First-principles data

AgCuI$_2$ [R$\bar{3}$m, No. 166] was studied in PET-OMat-S (machine-learned potential), where its atomic volume equals 26.1 Å³/atom.
Within rigid-ion Morse (force field), Al$_3$O$_8$ScZn$_2$ [R$\bar{3}$m, No. 166] (-0.8% equibiaxial strain in (0001)) is found to have an atomic volume of 9.9 Å³/atom.
Within PBE+D3(BJ), ordered In$_{0.5}$Ga$_{0.5}$S [P$\bar{6}$m2, No. 187] is found to have an atomic volume of 23.7 Å³/atom.
CdPbSeTe [R3m, No. 160] was studied in RPBE, where its atomic volume equals 30.4 Å³/atom.
Within DFT-PBE, ZrNb2MoN4 [Cm] (+2% biaxial strain in the (100) plane) is found to have an atomic volume of 11.4 Å³/atom.
Within DFT-PBEsol, alpha-NiS [P63/mmc] (+1.2% biaxial strain in the (0001) plane) is found to have an atomic volume of 12.9 Å³/atom. Measurements on unstrained NiS (P63/mmc) find a volume of 13.71 Å³/atom (300 K, diffraction).
Pb2Bi2Te5 [P-3m1] was studied in optB88-vdW, where its atomic volume equals 37.5 Å³/atom.
Ba$_2$MgTe$_3$ [P$\bar{6}$, No. 174] was studied in DFT-PBE, where its atomic volume equals 52.0 Å³/atom.
Within DFT-r2SCAN, D023 Al$_3$Zr is found to have an atomic volume of 17.2 Å³/atom. Experimentally, it has a volume of 17.26 Å³/atom (diffraction).
AsGa$_3$P$_2$ [Imm2, No. 44] was studied in PET-OMAD-S+D3(BJ) (machine-learned potential), where its atomic volume equals 20.3 Å³/atom.
Within DFT-r2SCAN, C$_3$Mo$_2$Nb$_3$Ti [P3m1, No. 156] is found to have an atomic volume of 13.3 Å³/atom.
MnBr2 [C2/m] was studied in rev-vdW-DF2, where its atomic volume equals 26.2 Å³/atom.